Simulation summary

Zr2Ta2MoC5 [C2/m], neutral C interstitial, 30-atom cell
functional: HSE06 hybrid DFT
DOS near EF (about ±0.4 eV): 0.259 states/eV per atom

Au7Pt [Fm-3m], neutral Au monovacancy (V_Au) (next to 12 Au), 32 atoms per supercell
functional: r2SCAN meta-GGA
DOS near EF (about ±0.4 eV): 0.297 states/eV per atom

ScZr4Se8 [R-3m], neutral Ar interstitial, 26-atom cell
functional: EV93
DOS near EF (about ±0.4 eV): 0.422 states/eV per atom

Bi4As3 [R-3m], neutral Bi monovacancy (V_Bi) (6-fold site), 28 atoms per supercell
functional: HSE06 hybrid DFT
DOS near EF (about ±0.4 eV): 0.444 states/eV per atom

paramontroseite VO2 [Pnma], (100) surface, 9.3 Å film
functional: DFT (PBEsol)
WF: 5.6 eV
lab value: VO2 (P21/c): work function 4.81 eV

Ga4Zn7Ag [P-3m1]
functional: r2SCAN meta-GGA
lattice parameter a: 2.899 Å
unit-cell edge length c: 25.77 Å

HgCd3Te4 [Amm2], Hg-site Ga (Ga_Hg), 1/4 substitution
functional: r2SCAN meta-GGA
lattice parameter a: 4.687 Å
unit-cell edge length b: 9.255 Å
unit-cell edge length c: 13.00 Å
average of the 4 shortest interatomic distances from the doping site: 2.739 Å
relative change in volume per atom: -0.201 %

YPd2Zn4 [P42/mnm]
functional: DFT (PBEsol)
remark: without LO-TO splitting
highest optical phonon frequency at Γ: 225 1/cm

Ga2Zn3CdAg2S8 [P1]
functional: r2SCAN+D3(BJ)-ATM
calculated largest spacing between adjacent energy levels near the Fermi level: 2.043 eV
calculated electronic gap between occupied and empty levels: 2.043 eV

Cr2VScO6 [R3], neutral antisite Sc on the vanadium sublattice (Sc_V), 40 atoms per supercell
functional: r2SCAN meta-GGA
cell spin magnetic moment: 18 Bohr magnetons
maximum local spin moment: 2.532 Bohr magnetons

A15 W3Si [Pm-3n], neutral interstitial H (H_i), 32 atoms per supercell
functional: HISS
DOS near EF (about ±0.4 eV): 0.339 states/eV per atom

Cu2Ni2Ru [R-3m]
functional: SevenNet-0 (machine-learned potential)
K0: 164 GPa

ZnIrScY [F-43m], (110)-oriented surface, thickness t = 9.5 Å
functional: r2SCAN+SOC
DOS near EF (about ±0.2 eV): 0.757 states/eV per atom

Sn5Ge7 [P2], neutral Sn monovacancy (V_Sn) (site 4 of 4), supercell of 24 atoms, under tin-rich conditions
functional: DFT (PBEsol)
E_form: 2.4 eV

Pd4Lu [I4/m]
functional: DFT (PBEsol)
atomic volume: 16 Å³ per atom

Ru3CoRh2Al6 [Cmmm], Ni substituting for Co, 1 in 4
functional: r2SCAN meta-GGA
lattice parameter a: 4.189 Å
unit-cell edge length b: 12.56 Å
unit-cell edge length c: 5.915 Å
average of the 8 shortest interatomic distances from the doping site: 2.586 Å
relative change in volume per atom: 0.159 %

Al8CuRhTi2 [P4/mmm]
functional: r2SCAN meta-GGA
DOS near EF (about ±0.4 eV): 0.495 states/eV per atom

Al3B2P4As [Cm], (010) surface, 5.3 Å film
functional: DFT (PBEsol)
surface energy: 1.1 J/m2

Zr4CN3 [P4/mmm], (110)-oriented surface, thickness t = 6.9 Å
functional: r2SCAN+D3(BJ)
remark: doubtful
DOS near EF (about ±0.2 eV): 0.218 states/eV per atom

Pb2MgS2Se [I4/mmm], neutral Pb monovacancy (V_Pb), 30-atom supercell, referenced to the pure elements
functional: DFT (PBEsol)
E_form: 2.2 eV

RhSn4 [I41/acd], (110) surface, 8.9 Å film
functional: HSE03
WF: 4.3 eV

ZnPdSrGe2 [I-4m2], neutral interstitial Sr (Sr_i), 25-atom supercell, referenced to the pure elements
functional: HSE06 hybrid DFT
remark: doubtful: it includes the strain energy of another functional's geometry
E_form: 3.8 eV

silver lanthanum molybdate [I-4], Mo-site W (W_Mo) (site 1 of 2), x_W = 25%
functional: HSE06 hybrid DFT
lattice parameter a: 5.399 Å
unit-cell edge length c: 11.69 Å
average of the 4 shortest interatomic distances from the doping site: 1.778 Å
relative change in volume per atom: 0.228 %

Ga2InBa5 [Fmmm], Ga-site Sn (Sn_Ga), 1/8 substitution
functional: DFT (PBEsol)
energy of substitution: -0.9 eV

Ti5Ru4Pd [P4/mmm], (110) surface, 8.7 Å film
functional: HSE06 hybrid DFT
calculated band-gap energy: 0.0 eV

BiCa [P63/mmc], (10-10)-oriented surface, thickness t = 16.8 Å
functional: MACE-MPA-0 (machine-learned potential)
surface energy: 0.5 J/m2

LiBaBi [P63/mmc]
functional: vdW-DF-cx
K0: 29 GPa

6R-TaSe2 [R3m], P substituting for Se (site 1 of 4), 1 in 16
functional: r2SCAN+D3(BJ)
energy of substitution: 0.9 eV

AlAg2Mn2S6 [C2/m], (010)-oriented surface, thickness t = 5.1 Å
functional: HSE06 hybrid DFT
calculated band-gap energy: 0.0 eV

Ni3Mn [R-3m]
functional: PET-OMat-S (machine-learned potential)
atomic volume: 11 Å³ per atom
lab value: Ni3Mn (Pm-3m): volume 11.60 Å³/atom (diffraction)

VZr3HfN5 [I4mm], (110)-oriented surface, thickness t = 4.5 Å
functional: HSE12s
remark: not the ground state
calculated band-gap energy: 0.0 eV

Nb6AlSn [Pm-3]
functional: r2SCAN meta-GGA
E_f: -0.2 eV atom⁻¹